Q: What does GGA-PBEsol give for cubic Mn3Ga in Fm-3m (remark: not the ground state)?
A: The volume is 11.4 Å³/atom.

Q: What does GGA-PBEsol give for cubic Ge4 Hf1 Pt4 Zr3 in P-43m, no. 215?
A: The mean electron mass is 1.06 m_e.

Q: What does GGA-PBEsol give for the orthorhombic S1 Se2 Zn3(100) surface in Cmc21, no. 36 (11.7 Å film)?
A: The surface energy is 0.38 J/m2.

Q: What does GGA-PBEsol give for monoclinic Co1 Ni4 Si4 Ti3 in Pm, no. 6?
A: The lattice constant a is 5.906 Å, the lattice constant b is 3.602 Å and the lattice constant c is 6.947 Å.

Task: estimate the GGA-PBE result for the rhombohedral Al1 Ga1 O3(11-20) surface in R3c, no. 161 (9.8 Å film).
Answer: calculated band gap 2.25 eV
In the lab, Al1 Ga1 O3 (alloy, R-3c) shows a band gap of 6.45 eV (film, XPS energy-loss onset).

Q: What does GGA-PBEsol give for the (110) surface of IrInBi in F-43m (4.6 Å film) (remark: doubtful: it includes the strain energy of another functional's geometry)?
A: The surface energy is 0.91 J/m2.

Task: estimate the HSE06 result for a (001) film of RbBH4 (about 10 Å thick (on the ordered crystal's own axes), with Cl for the outermost H).
Answer: calculated smallest direct gap 2.415 eV

Task: estimate the r2SCAN+D3(BJ)-ATM result for a free-standing 2D crystal of triclinic S4 Se2 Sn3 in P-1, no. 2 (1 layer).
Answer: hole mass (harmonic mean over directions) 0.456 m_e

Q: What does GGA-PBE give for a neutral missing O atom (V_O) (site 5 of 6) in trigonal La3 O6 Y1 in P3m1, no. 156 (30-atom cell, from the pure elements)?
A: The defect formation energy is 6.35 eV.

Q: What does GGA-PBEsol give for the B20 manganese monosilicide(001) surface (6.7 Å film)?
A: The surface energy is 2.49 J/m2.

Q: What does GGA-PBEsol give for a neutral missing P atom (V_P) (next to 3 Os and 6 Ti) in trigonal Os1 P1 Ti1 in P31m, no. 157 (27-atom cell)?
A: The density of states within about 0.4 eV of the Fermi level is 0.521 states/eV per atom.

Task: estimate the r²SCAN result for the tetragonal Pt3 W1(100) surface in I4/mmm, no. 139 (3.9 Å film).
Answer: surface energy 2.23 J/m2

Task: estimate the GGA-PBEsol result for the orthorhombic sodium plumbite(010) surface in P212121, no. 19 (13.5 Å film).
Answer: mean distance to the nearest neighbour 2.221 Å, distance between the film's outermost nuclei 13.14 Å and shortest distance between two atoms 2.151 Å

Task: estimate the HSEsol result for the orthorhombic As3 Ga2 In1(100) surface in Imm2, no. 44 (10.2 Å film).
Answer: ionization energy 5.31 eV

Task: estimate the PBE+D3(BJ) result for a sheet of BiSbTe3 in P21/m (2 layers).
Answer: ionization energy 4.81 eV

Q: What does rigid-ion Morse (force field) give for triclinic Ge1 O6 Si1 Sn1 in P1, no. 1?
A: The shear modulus (Hill average) is 13.01 GPa, the Young's modulus (Hill average) is 29.34 GPa, the highest zone-centre vibration of the computed cell is 1004 cm⁻¹, the energy of mixing from SnGe2O6 and SnSi2O6 in the C2 structure is 4.654 meV/atom, the Poisson's ratio (Hill average) is 0.128 and the longitudinal speed of sound in a polycrystal is 2.914 km/s.